Calculated properties

* PbCd4S4Se (I-4m2), +3% biaxial strain in the (100) plane: DFT (LDA) calculated smallest direct gap 0.996 eV
* Ge1 O8 Sn1 Ti2 (Pmmm, #47), under uniaxial strain of +0.8% in the [001] direction: DFT-HSE06 calculated band gap 3.0 eV
* orthorhombic MnP (Pnma), +3% uniaxial strain along [010], other dimensions held: DFT-PBE density of states within about 0.2 eV of the Fermi level 0.499 states/eV per atom, spin polarisation near the Fermi level -53.51 %, largest spin moment on one atom 1.572 μB, uniaxial stress, positive in tension 6.251 GPa; vs measured: unstrained MnP (Pnma): ordered moment = 1.3 μB (for Mn)
* C1 N5 Nb2 Zr4 (P-3m1, #164): MACE-MPA-0 (machine-learned potential) shear modulus (Hill average) 155.3 GPa, Young's modulus (Hill average) 394.9 GPa, elastic constant C11 508.8 GPa, elastic constant C12 170.3 GPa, elastic constant C13 173.5 GPa, elastic constant C33 541.3 GPa
* HfSSe, sheet: DFT-PBE mean in-plane Young's modulus of the sheet 71.57 N/m
* AlTaO4 (Cmc21), -3% uniaxial strain along [001]: PET-OMat-S (machine-learned potential) energy relative to the unstrained cell 3.845 meV/atom, uniaxial stress, positive in tension -3.752 GPa
* zinc-blende GaAs (F-43m, #216), [110], [001] shear strain component = +6.75%: DFT-PBE lowest optical phonon at the zone centre (negative if imaginary) 240.8 cm⁻¹
* CdZn3S4 (Amm2): DFT-PBE formation energy -0.8 eV per atom
* WMoO6, sheet: PW91 (remark: doubtful) ionization energy 8.8 eV
* Y3NiAlS7 (P63), spins alternating (0001) planes: DFT-HSE06 magnetic moment 0.0 μB per atom
* ordered Ta0.6Nb0.4C (C2/m, #12): PET-OMat-S (machine-learned potential) shear modulus (Hill average) 171.1 GPa, Young's modulus (Hill average) 432.2 GPa, Poisson's ratio (Hill average) 0.263, longitudinal speed of sound in a polycrystal 6.782 km/s, transverse speed of sound in a polycrystal 3.844 km/s, elastic Debye temperature 566.8 K
* Al1 C3 Zr4 (P63/mmc, #194): rev-vdW-DF2 (remark: doubtful: it includes the strain energy of another functional's geometry) formation energy -0.9 eV per atom
* I6 Pb1 Rb2 Sn1 (P4/mmm, #123), keeping the Cs2PbSnI6 lattice: DFT-PBE calculated smallest direct gap 0.875 eV
* ordered VS1.5Se0.5, 2D sheet, under an in-plane biaxial strain of +1%: SevenNet-l3i5 (machine-learned potential) energy relative to the unstrained cell 2.272 meV/atom, mean in-plane stress, positive in tension 1.197 N/m
* Pd1 Pt1 S2 Se2, 2D sheet, under an in-plane biaxial strain of -0.8%: DFT-PBE electron affinity 4.2 eV
* La3 O6 Ti1 (P-62m, #189): SevenNet-l3i5 (machine-learned potential) lowest optical phonon at the zone centre (negative if imaginary) 74.40 cm⁻¹
* ordered Hf1.5Zr0.5N (Amm2, #38), under uniaxial strain of -1.2% in the [001] direction: DFT-PBEsol volume 15 Å³ per atom
* beta-InSe: LDA (VWN) calculated band gap 0.2 eV; vs measured: band gap = 1.34 eV (as the energy of the lowest free exciton, at 17 K, by optical absorption, on a single crystal)
* B2 MnZn (Pm-3m), +0.8% biaxial strain in the (001) plane: optB88-vdW magnetic moment 0.0 μB per atom
* As2 O1 Si2 (Cmc21, #36), keeping the Si2P2O lattice: DFT-PBEsol electron effective mass 0.30 electron masses
* ordered MgTe0.25Se0.75 (R3m, #160): DFT-PBEsol volume 28 Å³ per atom
* L1₀-ordered AuAg, +1% (100) biaxial strain, out-of-plane dimension fixed: LDA (VWN) density of states within about 0.2 eV of the Fermi level 0.252 states/eV per atom, mean Fermi velocity 11.29 10⁵ m/s
* MoP (P-6m2), +3.38% shear strain between [1-100] and [11-20]: revPBE (remark: without LO-TO splitting) highest zone-center phonon 397 cm⁻¹; vs measured: unstrained MoP (P-6m2): highest zone-centre phonon = 409 cm⁻¹ (single crystal, Raman at room temperature)
* O8 Si3 Zr1 (P3, #143): DFT-PBE (remark: doubtful) lattice constant a 5.332 Å